* MgAl2CGe (space group P3m1), -2.4% uniaxial strain along [0001]: PET-OMat-S (machine-learned potential) average volume per atom 15.5 A^3/atom
* Hg3ZnS3Se (space group Pm, No. 6): PBEsol average volume per atom 24.7 A^3/atom
* Ga2BAs3 (space group P3m1, No. 156), pressurized to 1 GPa: PBE average volume per atom 20.1 A^3/atom
* BaSrZrTiO6 (space group Pmmm, No. 47): PBEsol average volume per atom 13.3 A^3/atom
* Pt3NiGe2Si2 (space group Pm, No. 6), (010) in-plane biaxial strain of -0.8%: SevenNet-0 (machine-learned potential) average volume per atom 15.4 A^3/atom
* L12 TiAl3 (space group Pm-3m): EAM (force field) average volume per atom 16.6 A^3/atom
* Cd3SSeTe (space group Cm, No. 8), ordered Cm structure with 57% unlike-atom pairs: PET-OMAD-S+D3(BJ) (machine-learned potential) average volume per atom 27.9 A^3/atom
* PtAgCuAl (space group Pmmm, No. 47), pressurized to 6 GPa: PET-MAD-S 1.6 (machine-learned potential) average volume per atom 13.9 A^3/atom
* PtPdTe4 (space group P21/c, No. 14), uniaxial strain ∥ [001]: -2.4%: r²SCAN average volume per atom 24.5 A^3/atom
* Gd2CuO4 (space group I4/mmm, No. 139), uniaxial strain ∥ [001]: -1%: PBE average volume per atom 13.0 A^3/atom [expt.: unstrained Gd2CuO4 (I4/mmm): volume = 12.75 Å³/atom (diffraction)]
* Pb2HfNbO6 (space group P4/mmm, No. 123): MACE-MPA-0 (machine-learned potential) average volume per atom 14.1 A^3/atom
* Hg3SSe2 (space group P-3m1, No. 164): PBEsol average volume per atom 22.1 A^3/atom
* In2AlAs3 (space group P3m1, No. 156): PBE+D3 average volume per atom 27.3 A^3/atom
* CsSb2Se4 (space group P-1, No. 2), (001) in-plane biaxial strain of +2%: PBE+D3(BJ) average volume per atom 31.1 A^3/atom
* InAlO3 (space group R3c, No. 161), (0001) in-plane biaxial strain of +2.25%: PBE average volume per atom 10.9 A^3/atom
* InAg7O4 (space group C2/m, No. 12), pressurized to 20 GPa: vdW-DF-C09 average volume per atom 14.0 A^3/atom